Calculated properties

At the PBEsol level, orthorhombic InAl3Sb4 [Pmm2] shows a theoretical Eg^dir of 0.940 eV. At the WC level, orthorhombic BaS3 (barium trisulfide) [Aea2] shows a theoretical Eg^dir of 0.928 eV. Measurements on BaS3 (P-421m) find an optical gap of 2.6 eV (give or take 0.1, at room temperature, from a Tauc plot of transmittance, on a polycrystalline film). At the rVV10 level, AuBiOSe [P4/nmm] (remark: doubtful: the gap is so narrow that the bands may be crossed or inverted) shows a theoretical Eg^dir of 0.303 eV. According to GW (G₀W₀@r2SCAN), rhombohedral RbBiSTe [R3m] (at the lattice parameters of CsBiSTe) has a theoretical Eg^dir of 2.186 eV.